PON (Pna21) by hybrid DFT (HSE06) → theoretical minimum direct band gap 6.92 eV, density ρ 2.33 g cm⁻³, energy above the convex hull of competing phases 10 meV/atom
monoclinic Li(H2S)(SH) (C2/m) by hybrid DFT (HSE06) → theoretical minimum direct band gap 5.11 eV
PbFCl-type BaHBr by DFT (r2SCAN) → theoretical minimum direct band gap 3.57 eV
tetragonal BiAsO4 (P4/nbm) by hybrid DFT (HSE06) → theoretical minimum direct band gap 2.86 eV, theoretical band-gap energy (incl. SOC) 2.37 eV
tetragonal MgCdSn2P4 (I-4) by hybrid DFT (HSE06) → theoretical minimum direct band gap 1.69 eV, density ρ 4.10 g cm⁻³
rhombohedral PoSe2 (R-3m) by r2SCAN+rVV10 → theoretical minimum direct band gap 0.64 eV
tetragonal CaBeF4 (I4_1/amd) by hybrid DFT (HSE06) → theoretical minimum direct band gap 10.37 eV
thortveitite-type Mg2As2O7 by hybrid DFT (HSE06) → theoretical minimum direct band gap 5.52 eV
CdIBr (Pmmn) by hybrid DFT (HSE06) → theoretical minimum direct band gap 3.03 eV
wurtzite InP by hybrid DFT (HSE06) → theoretical minimum direct band gap 1.44 eV, density ρ 4.71 g cm⁻³, energy above the convex hull of competing phases -255 meV/atom [expt.: InP (F-43m): density = 4.79 g/cm³ (300 K); InP (P63mc): band gap = 1.42 eV (nanostructure, 300 K, photoluminescence)]
LaIO4 (Pc) by hybrid DFT (HSE06) → theoretical minimum direct band gap 3.40 eV, theoretical band-gap energy (incl. SOC) 3.27 eV
monoclinic Li3PO2S2 (Pc) by r2SCAN+rVV10 → theoretical minimum direct band gap 4.37 eV
monoclinic TlReO4 (P2_1) by hybrid DFT (HSE06) → theoretical minimum direct band gap 4.68 eV
Zn2AlSbTe2 (Imm2) by hybrid DFT (HSE06) → theoretical minimum direct band gap 2.25 eV
orthorhombic TiOBr (Pmmn) by HSE06+D3 → theoretical minimum direct band gap 2.27 eV, density ρ 4.40 g cm⁻³ [expt.: band gap = 1.65 eV (bulk), density = 4.24 g/cm³ (orthorhombic, X-ray diffraction)]
orthorhombic SrPbTi2O6 (Pmc2_1) by DFT (r2SCAN) → theoretical minimum direct band gap 2.71 eV
trigonal RaGaSiH (P3m1) by hybrid DFT (HSE06) → theoretical minimum direct band gap 1.42 eV
rhombohedral K2Zn(CO3)2 (R-3m) by hybrid DFT (HSE06) → theoretical minimum direct band gap 5.05 eV
cubic Ag3Ir(CN)6 (Im-3m) by DFT (r2SCAN) → theoretical minimum direct band gap 5.28 eV
trigonal Ca2SnAsBr5 (P3m1) by hybrid DFT (HSE06) → theoretical minimum direct band gap 1.95 eV
rhombohedral NbReO6 (R3) by hybrid DFT (HSE06) → theoretical minimum direct band gap 3.23 eV
TlAgSe (Pnma) by hybrid DFT (HSE06) → theoretical minimum direct band gap 1.15 eV, density ρ 8.63 g cm⁻³, energy above the convex hull of competing phases 10 meV/atom [expt.: density = 8.93 g/cm³ (TiNiSi type, X-ray diffraction)]
orthorhombic CaMgGeO4 (Pnma) by hybrid DFT (HSE06) → theoretical minimum direct band gap 5.59 eV, density ρ 3.71 g cm⁻³, energy above the convex hull of competing phases -6 meV/atom
orthorhombic KAsH2 (Imm2) by hybrid DFT (HSE06) → theoretical minimum direct band gap 2.49 eV
orthorhombic Cs3AgSi4 (Pmmn) by hybrid DFT (HSE06) → theoretical minimum direct band gap 1.83 eV
α-Bi2O3 (P21/c) by hybrid DFT (HSE06) → theoretical minimum direct band gap 3.51 eV [expt.: Bi2O3 (β, tetragonal, P-421c): band gap = 2.58 eV]
rhombohedral K3Au3P2 (R-3m) by DFT (PBEsol) → theoretical minimum direct band gap 1.07 eV
orthorhombic MgSiO3 (Pbcn) by hybrid DFT (HSE06) → theoretical minimum direct band gap 6.63 eV [expt.: MgSiO3 (enstatite, Pbca): band gap = 8.8 eV (300 K, normal-incidence specular reflectance)]
rock-salt LaN by r2SCAN+rVV10 → theoretical minimum direct band gap 0.12 eV
monoclinic LiSi2P3 (Cc) by DFT (r2SCAN) → theoretical minimum direct band gap 1.10 eV
Rb2ScInF6 (Fm-3m) by hybrid DFT (HSE06) → theoretical minimum direct band gap 4.69 eV
monoclinic Sn2GeBr6 (C2/m) by hybrid DFT (HSE06) → theoretical minimum direct band gap 2.83 eV